With r2SCAN, we obtain for rhombohedral ordered Sn₀.₂₅Ge₀.₂₅Si₀.₅ in R32, no. 155 a density of 4.10 g/cm³, an energy above competing phases of 56 meV/atom and a cohesive energy of 4.06 eV/atom. In the lab, Cd0.8Ni0.2O (alloy, Fm-3m) shows an optical gap of 2.6 eV (film, optical transmittance). With r2SCAN+U, we obtain for rhombohedral NiCd₄O₅ in R3̄m, no. 166 a calculated least direct gap of 0.33 eV. With r2SCAN, we obtain for orthorhombic ZrSr₂Se₄ in Pbca, no. 61 a net magnetic moment of 0.00 μB per atom. Calculations on orthorhombic V₃P₂O₈ in Cmce, no. 64 with LDA+U, by the generalised Bloch theorem yield a period of the spin spiral, by the generalised Bloch theorem of 13 Å. Calculations on trigonal PdCuTe₃ in P3̄m1, no. 164 with r2SCAN+rVV10 yield a volume of 24.3 Å³ per atom. With r2SCAN+rVV10, we obtain for PtIrBr7 in Fddd a formation energy of -0.34 eV per atom. With r2SCAN+rVV10, we obtain for rhombohedral NiSe₄ in R3̄, no. 148 a net magnetic moment of 0.00 μB per atom. With revTPSS, we obtain for cubic Fe₅Mn in F4̄3m, no. 216 a largest atomic moment of 3.29 μB, a magnetisation of 1.03 T, a size of the spin polarisation at Fermi level of 21 % and a lead of parallel spins over the best other order of -32 meV per magnetic atom. Calculations on SrCa2BiN3 in P4mm with r2SCAN yield a largest atomic moment of 0.26 μB, a magnetisation of 0.00 T, a size of the spin polarisation at Fermi level of 0.00 % and a lead of parallel spins over the best other order of -14 meV per magnetic atom. With r2SCAN, we obtain for monoclinic Al₂AuPd₈ in C2/m, no. 12 a bulk modulus of 171 GPa. Calculations on WRu3 in P63/mmc with r2SCAN+DMFT at 600 K with a fixed double counting, paramagnetic yield a paramagnet's gap by DMFT of 0.0 eV, a mass enhancement by DMFT of 1.10, an electronic heat capacity coefficient γ by DMFT, per formula unit of 10.2 mJ/(mol K²), a largest instantaneous local moment along one axis by DMFT of 1.52 μB and a paramagnet's largest lasting local moment along one axis by DMFT of 0.09 μB. In the lab, Ti2MgO5 (Cmcm) shows a density of 3.58 g/cm³. Calculations on monoclinic Ti₂MgO₅ in C2/m, no. 12 with r2SCAN yield a density of 3.85 g/cm³ and a cohesive energy of 6.32 eV/atom. As measured, Co2N (Pnnm) has a volume of 9.52 Å³/atom (diffraction). Calculations on cubic Co₂N in Pn3̄m, no. 224 with r2SCAN yield a volume of 12.0 Å³ per atom. With r2SCAN, we obtain for monoclinic FeCoLi₄S₄ in Cm, no. 8 a bulk modulus of 43 GPa. With r2SCAN, we obtain for tetragonal Ni₄Cr₃V₉ in P4̄2m, no. 111 a formation energy of -0.11 eV per atom. Calculations on Ga2RuO6 in P42/mnm with r2SCAN yield a states at Fermi level of 0.236 per eV per atom. With r2SCAN, we obtain for monoclinic AlNiBa₂N₃ in P2₁/c, no. 14 a largest atomic moment of 1.08 μB, a magnetisation of 0.00 T and a lead of parallel spins over the best other order of -33 meV per magnetic atom. With HSE06, we obtain for tetragonal SnCaP₂ in I4̄2d, no. 122 a calculated least direct gap of 2.04 eV. With r2SCAN+rVV10, we obtain for hexagonal Pt₂Ir₃P₂ in P6₃/mmc, no. 194 a calculated band gap of 0.00 eV. With r2SCAN, we obtain for tetragonal ZnCr₂Ge in I4/mcm, no. 140 a formation energy of 0.01 eV per atom. Calculations on tetragonal Co₅Ta₃B₂ in P4/mbm, no. 127 with r2SCAN yield a volume of 11.5 Å³ per atom. With r2SCAN+rVV10, we obtain for orthorhombic AgAsSe₃ in P2₁2₁2₁, no. 19 a calculated least direct gap of 1.34 eV. With r2SCAN, we obtain for monoclinic SnCa₃O₄ in P2₁/m, no. 11 a density of 4.29 g/cm³, an energy above competing phases of 135 meV/atom and a cohesive energy of 5.28 eV/atom. Calculations on La6Gd2O11 in P63/mmc with HSE06 yield a calculated band gap of 0.89 eV. Calculations on triclinic CdBr₂Cl₃ in P1, no. 1 with r2SCAN+rVV10 yield a formation energy of -0.72 eV per atom. With r2SCAN+rVV10, we obtain for monoclinic SnAl₂ZnO₅ in Cm, no. 8 a net magnetic moment of 0.00 μB per atom. Calculations on rhombohedral TiC₆ in R3̄m, no. 166 with r2SCAN yield a net magnetic moment of 0.00 μB per atom. With r2SCAN, we obtain for monoclinic GdSbO₃ in P2₁/m, no. 11 a largest atomic moment of 6.83 μB, a magnetisation of 0.00 T and a lead of parallel spins over the best other order of -4 meV per magnetic atom. As measured, ScAgO2 (R-3m) has an optical gap of 3.8 eV (powder, diffuse reflectance). Calculations on rhombohedral ScAgO₂ in R3̄m, no. 166 with HSE06 yield a calculated band gap of 2.77 eV. Calculations on a (111) slab of tetragonal RuFeMn₂ in P4/mmm, no. 123 with r2SCAN yield a work function of 4.63 eV. Calculations on hexagonal Ni₇Co₃La₂ in P6/mmm, no. 191 with r2SCAN yield a density of 8.44 g/cm³, an energy above competing phases of 51 meV/atom, a cohesive energy of 4.69 eV/atom and a states at Fermi level of 0.98 per eV per atom. With PBEsol+DMFT at 600 K with a fixed double counting, paramagnetic, we obtain for cubic RuMnZr₂ in Fm3̄m, no. 225 (double counting: fixed, bands: pbesol, kelvin: 600) a paramagnet's gap by DMFT of 0.0 eV, a mass enhancement by DMFT of 1.71, an electronic heat capacity coefficient γ by DMFT, per formula unit of 21.0 mJ/(mol K²), a paramagnet's largest lasting local moment along one axis by DMFT of 1.10 μB and a largest instantaneous local moment along one axis by DMFT of 2.21 μB.